DFT results

With r2SCANh, we obtain for Ba2SrSO6 (space group Fm-3m) a calculated band-gap energy of 5.28 eV.
With WC, we obtain for cubic Au1 Br1 Cs1 Rb1 (space group F-43m) a calculated band-gap energy of 3.06 eV.
With HSE06, we obtain for cubic Al1 Mn1 Ru1 W1 (space group F-43m) a calculated band-gap energy of 0.00 eV.
In experiments on unstrained LiNbO3 (trigonal, R3c), the band gap is 4.0 eV. With DD-r2SCANH, we obtain for ferroelectric LiNbO3 (space group R3c) (+2.4% uniaxial strain along [0001], other dimensions held) a calculated band-gap energy of 5.73 eV.
Measurements on unstrained S1 Zn1 (zincblende, F-43m) find a band gap of 3.66 eV (300 K, direct). With HSE06, we obtain for hexagonal S1 Zn1 (space group P63mc) (+3% biaxial strain in the (0001) plane) a calculated band-gap energy of 3.02 eV.
Calculations on LiBrF4 (space group I-4) with TASK yield a calculated band-gap energy of 4.39 eV.
Calculations on Ca2Ir2GaSi (space group P4mm) with PBEsol yield a calculated band-gap energy of 0.00 eV.
With WC, we obtain for trigonal Ge1 Mo1 Si1 (space group P3212) (at 3 GPa) a calculated band-gap energy of 0.00 eV.
Calculations on rhombohedral Ga1 In4 P4 Sb1 (space group R3m) with HSE06 yield a calculated band-gap energy of 0.00 eV.
Calculations on trigonal Al3 As1 Sb2 (space group P3m1) (at 2 GPa) with DD-PBE0 yield a calculated band-gap energy of 0.94 eV.
Calculations on CdZn7S8 (space group P3m1) with HSE06 yield a calculated band-gap energy of 2.84 eV.
As measured, unstrained Te1 Zn1 (sphalerite, F-43m) has a band gap of 2.25 eV (at Γ). Calculations on Te1 Zn1 (-1.2% uniaxial strain along [110]) with RS-DDH yield a calculated band-gap energy of 2.00 eV.
Calculations on Hg3ZnSeTe3 (space group Pmm2) with HSE06 yield a calculated band-gap energy of 0.31 eV.
With DD-r2SCANH+SOC, we obtain for monoclinic As2 O8 Sr1 Zr1 (space group C2/m) a calculated band-gap energy of 7.29 eV.
With HSE06, we obtain for orthorhombic Al3 As1 B1 Sb3 (space group Amm2) a calculated band-gap energy of 0.84 eV.
Calculations on rhombohedral As1 Cl6 Li2 Tl1 (space group R-3) with RS-DDH yield a calculated band-gap energy of 4.59 eV.
Calculations on orthorhombic Ag1 Au1 Zr2 (space group Cmmm) (on the lattice of Zr2AuZn) with HSE03 yield a calculated band-gap energy of 0.00 eV.
With HSE06, we obtain for tetragonal Ag1 Cu1 Hg1 S4 Sn1 (space group I-4) (+1.5% biaxial strain in the (100) plane) a calculated band-gap energy of 0.79 eV.
Calculations on trigonal Hf2 S4 Se2 Sn1 (space group P3m1) with TASK yield a calculated band-gap energy of 1.38 eV.
As measured, Cu2 Ga1 In1 Te4 (alloy, I-42d) has a band gap of 1.27 eV (film, optical absorption). With PBEsol+D3(BJ), we obtain for tetragonal Cu2 Ga1 In1 Te4 (space group I-42m) (remark: doubtful: the gap is so narrow that the bands may be crossed or inverted) a calculated band-gap energy of 0.06 eV.
Calculations on monoclinic N5 Sc3 Y2 (space group C2/m) with LC-ωPBE yield a calculated band-gap energy of 5.62 eV.
With HSE06, we obtain for AgInSe2O8 (space group C2/m) a calculated band-gap energy of 2.77 eV.
With HSE06, we obtain for cubic Ag3 Li1 (space group Pm-3m) a calculated band-gap energy of 0.00 eV.
With HSE12s, we obtain for orthorhombic Cu1 Mo1 (space group Pmma) a calculated band-gap energy of 0.00 eV.